First-principles data

* tungsten titanium silicide WTiSi2 (space group No. 187), Ga substituting for Si (GaSi), with 25% gallium: DFT (PBE) density of states within about 0.4 eV of the Fermi energy 0.594 states/eV per atom
* tantalum niobium nitride TaNbN2 (space group No. 25), C substituting for N (CN) (next to 4 Nb and 2 Ta), with 25% carbon: DFT-LDA density of states within about 0.4 eV of the Fermi energy 0.337 states/eV per atom
* Nb2W3 intermetallic (space group No. 69), neutral missing W atom (VW) (14-fold site), 35-atom host supercell: DFT (PBE) density of states within about 0.4 eV of the Fermi energy 0.668 states/eV per atom
* titanium arsenide (space group No. 194), (11-20) slab, film thickness 3.6 Å: DFT (PBEsol) density of states within about 0.4 eV of the Fermi energy 0.681 states/eV per atom
* Pt3SSe5 (space group No. 8), P substituting for Se (PSe) (site 5 of 5), 1 in every 15 substituted: r2SCAN meta-GGA density of states within about 0.4 eV of the Fermi energy 0.175 states/eV per atom
* MnTe (space group P63/mmc): DFT (PBEsol) (remark: not the ground state) density of states within about 0.4 eV of the Fermi energy 0.927 states/eV per atom, degree of spin polarisation around EF -32.83 %, highest spin magnetic moment among all atomic sites 3.611 μ_B [lab value: ordered moment = 4.62 μB (for Mn, at 2 K, by neutron diffraction, on a single crystal)]
* strontium gold silicide SrAuSi3 (space group No. 107), Pd substituting for Au (PdAu), biaxially strained by +0.75% in the ordered crystal's own (001) plane, 1 out of 9: DFT (PBEsol) density of states within about 0.4 eV of the Fermi energy 0.273 states/eV per atom
* tetragonal rutile vanadium dioxide, neutral missing vanadium atom (Va_V), 24-atom host supercell: DFT (PBE) density of states within about 0.4 eV of the Fermi energy 0.308 states/eV per atom, degree of spin polarisation around EF 63.46 %, net spin magnetic moment per cell 2.995 μ_B, highest spin magnetic moment among all atomic sites 0.972 μ_B
* hcp yttrium (space group No. 194): r2SCAN meta-GGA density of states within about 0.4 eV of the Fermi energy 1.637 states/eV per atom
* cerium nickel gallium arsenide CeNi2GaAs (space group No. 107): DFT (PBEsol) (remark: doubtful: the average over energy may be far from the value at the Fermi level itself, and can even change the other way) density of states within about 0.4 eV of the Fermi energy 1.804 states/eV per atom
* lithium copper titanium sulfide LiCuTi4S8 (space group No. 216): r2SCAN meta-GGA (remark: doubtful) density of states within about 0.4 eV of the Fermi energy 0.475 states/eV per atom
* Hf6ZrTiC2N6 (space group Pm), neutral C-on-N antisite (site 1 of 6), 32-atom cell: DFT (PBEsol) density of states within about 0.4 eV of the Fermi energy 0.294 states/eV per atom
* NbSiC2 (space group No. 6), Ta substituting for Nb (TaNb) (site 1 of 5), with 10% tantalum: DFT-LDA density of states within about 0.4 eV of the Fermi energy 0.325 states/eV per atom
* hafnium cobalt ruthenium boride Hf3CoRu2B3 (space group No. 38): DFT (PBEsol) (remark: doubtful: the average over energy may be far from the value at the Fermi level itself, and can even change the other way) density of states within about 0.4 eV of the Fermi energy 0.313 states/eV per atom
* AuAg9InSn intermetallic (space group No. 99): rSCAN density of states within about 0.4 eV of the Fermi energy 0.279 states/eV per atom
* barium scandium silicide BaSc4Si3 (space group No. 123), neutral missing Sc atom (VSc), 32-atom host supercell: DFT (PBE) density of states within about 0.4 eV of the Fermi energy 0.808 states/eV per atom